With rVV10, we obtain for 2H-WTe2 (P63/mmc) a V/N of 26.6 Å3/atom. With PBEsol, we obtain for Mn2NiCuSb2 (P-4m2) a V/N of 17.2 Å3/atom. Calculations on C40 TaSi₂ with PBEsol yield a V/N of 14.4 Å3/atom. Experiment gives it a volume of 14.47 Å³/atom (diffraction). With MACE-MPA-0 (machine-learned potential), we obtain for Cu2InScO4 (P-3m1) a V/N of 13.7 Å3/atom.